Calculated properties

Task: estimate the PBEsol result for TiPtSi (space group Pnma) (remark: without LO-TO splitting).
Answer: highest Γ-point phonon frequency 451 1/cm

Q: What does PBEsol give for Ga2Se3 (space group P6122)?
A: The E_form is -0.53 eV per atom.
In the lab, Ga2Se3 (phase not stated) shows a formation enthalpy of -405.85 kJ/mol, or -0.84127 eV/atom (298 K).

Q: What does HSEsol give for rutile HfO2?
A: The computed VBM–CBM gap is 5.51 eV.
In experiments on HfO2 (phase not stated), the band gap is 5.68 eV.

Q: What does PBE give for RuFe3Si4 (space group R3)?
A: The minimum optical phonon frequency ω_min at the Γ point (imaginary modes negative) is 185.4 1/cm.

Q: What does PET-OMat-S (machine-learned potential) give for Ti5Co11 (space group P4mm)?
A: The bulk modulus B is 166 GPa.

Task: estimate the PBE result for GeZrO3 (space group Pm-3m) (on the lattice of SnZrO3).
Answer: computed minimum vertical band gap 1.847 eV

Q: What does HSE06 give for baddeleyite-type TiO2 (at 8 GPa)?
A: The computed VBM–CBM gap is 3.71 eV.
As measured, TiO2 (anatase, I41/amd) at ambient pressure has a band gap of 3.2 eV.

Q: What does SevenNet-l3i5 (machine-learned potential) give for ScAlSi2O7 (space group C2) (+1.5% biaxial strain in the (100) plane)?
A: The average volume per atom is 10.9 Å³ per atom.

Q: What does PET-MAD-S 1.6 (machine-learned potential) give for CdBe4SSe4 (space group Imm2)?
A: The average volume per atom is 18.6 Å³ per atom.

Task: estimate the PET-OMat-S (machine-learned potential) result for SrPCl (space group I4mm) (remark: without LO-TO splitting).
Answer: highest Γ-point phonon frequency 342 1/cm

Task: estimate the PET-OMAD-S (machine-learned potential) result for MgPb2TeO6 (space group Fm-3m) (-0.75% biaxial strain in the (001) plane).
Answer: average volume per atom 12.9 Å³ per atom
Experiment gives unstrained MgPb2TeO6 (Fm-3m) a volume of 12.79 Å³/atom (diffraction).

Q: What does PET-OMat-S (machine-learned potential) give for VTiCN (space group R3m) (+2% uniaxial strain along [1-100], other dimensions held)?
A: The strain-induced change in total energy is 5.136 meV per atom and the tension-positive uniaxial stress is 8.786 GPa.

Task: estimate the vdW-DF result for NiFe (space group P4/nmm) (-1% biaxial strain in the (110) plane).
Answer: average DOS within approximately ±0.2 eV of the Fermi level 0.860 states/eV per atom, mean Fermi speed 3.135 10⁵ m/s, DOS spin polarization near E_F -50.85 % and maximum site-projected spin moment 2.586 Bohr magnetons
In the lab, unstrained NiFe (alloy, Fm-3m) shows an ordered moment of 2.6 μB (for Fe, neutron diffuse scattering).

Task: estimate the LAK result for Pb4SSe2Te (space group R3m) (remark: doubtful).
Answer: CBM effective mass 0.18 m_e

Task: estimate the SCAN result for Fe2CuPtB4 (space group Pm).
Answer: average DOS within approximately ±0.2 eV of the Fermi level 0.376 states/eV per atom, DOS spin polarization near E_F -22.98 % and maximum site-projected spin moment 1.876 Bohr magnetons

Task: estimate the PBE0@PBE result for a sheet of AlN (+1.6% uniaxial strain along a shortest lattice vector, other dimensions held).
Answer: computed VBM–CBM gap 4.74 eV

Task: estimate the PBE result for Mg4CdO5 (space group R-3m).
Answer: computed VBM–CBM gap 2.34 eV

Q: What does GLLB-SC give for YScGa4N6 (space group Cm) (+1.2% biaxial strain in the (001) plane)?
A: The harmonic mean of the directional hole effective masses is 2.048 m_e.

Task: estimate the PBEsol result for Fe2Co3Pt3 (space group P4mm) (+1% uniaxial strain along [100], other dimensions held).
Answer: mean nearest-neighbor separation 2.516 Å, distance from iron to the closest atom in its first coordination shell 2.453 Å and longest Fe–neighbour distance in the first coordination sphere 2.800 Å

Q: What does PBEsol give for WMoO6 (space group Amm2) (remark: without LO-TO splitting)?
A: The highest Γ-point phonon frequency is 968 1/cm.

Q: What does PBEsol give for Co5Pd (space group P-3m1) (-2.4% uniaxial strain along [1-100], other dimensions held)?
A: The average DOS within approximately ±0.4 eV of the Fermi level is 0.954 states/eV per atom, the DOS spin polarization near E_F is -47.71 %, the maximum site-projected spin moment is 1.783 Bohr magnetons, the strain-induced change in total energy is 8.467 meV per atom and the tension-positive uniaxial stress is -10.45 GPa.

Task: estimate the PET-MAD-S 1.6+D3(BJ) (machine-learned potential) result for Cd7S4Se3 (space group R3m).
Answer: E_form -0.80 eV per atom

Q: What does PBEsol give for Li2La2Ti3O10 (space group I4/mmm) (at 16 GPa)?
A: The length of lattice vector a is 3.798 Å, the c is 23.69 Å, the ρ is 5.786 g/cc, the mean nearest-neighbor separation is 1.931 Å, the distance from lithium to the closest atom in its first coordination shell is 1.911 Å and the longest Li–neighbour distance in the first coordination sphere is 1.911 Å.
As measured, Li2La2Ti3O10 (I4/mmm) at ambient pressure has a = 3.83, c = 26.56 Å (powder X-ray diffraction).

Task: estimate the PBEsol result for CrNiTe2 (space group P-3m1) (+3% uniaxial strain along [11-20], other dimensions held).
Answer: average DOS within approximately ±0.2 eV of the Fermi level 0.699 states/eV per atom, mean Fermi speed 3.803 10⁵ m/s, DOS spin polarization near E_F 29.53 %, maximum site-projected spin moment 2.898 Bohr magnetons, strain-induced change in total energy 6.740 meV per atom and tension-positive uniaxial stress 3.680 GPa

Task: estimate the PBE result for rock-salt HfC (remark: without LO-TO splitting).
Answer: highest Γ-point phonon frequency 424 1/cm

Task: estimate the PBE result for AuNi2 (space group I4/mmm) (spins alternating (100) planes).
Answer: maximum site-projected spin moment 0.000 Bohr magnetons

Q: What does vdW-DF give for hexagonal close-packed Zn (+1.5% biaxial strain in the (11-20) plane) (remark: without LO-TO splitting)?
A: The highest Γ-point phonon frequency is 237 1/cm.
As measured, unstrained Zn (hcp, P63/mmc) has a highest zone-centre phonon of 4.57 THz (80 K, Γ3+ mode).

Q: What does PET-OMAD-S (machine-learned potential) give for CdZnTe2 (space group P3m1) (-1.5% biaxial strain in the (0001) plane)?
A: The strain-induced change in total energy is 3.881 meV per atom and the average in-plane stress (σ_xx + σ_yy)/2 (tensile > 0) is -1.336 GPa.

Q: What does MACE-MPA-0 (machine-learned potential) give for AlB3N4 (space group Pmm2) (remark: doubtful: it includes the strain energy of another functional's geometry)?
A: The E_form is -0.88 eV per atom.

Task: estimate the LDA result for TiSi (space group Cmmm).
Answer: average volume per atom 13.8 Å³ per atom

Task: estimate the PBEsol result for NbHg (space group Pmma).
Answer: average volume per atom 18.4 Å³ per atom

Task: estimate the MACE-MPA-0+D3(BJ) (machine-learned potential) result for InGa3TeSe3 (space group P3m1) (at 1.5 GPa).
Answer: average volume per atom 25.9 Å³ per atom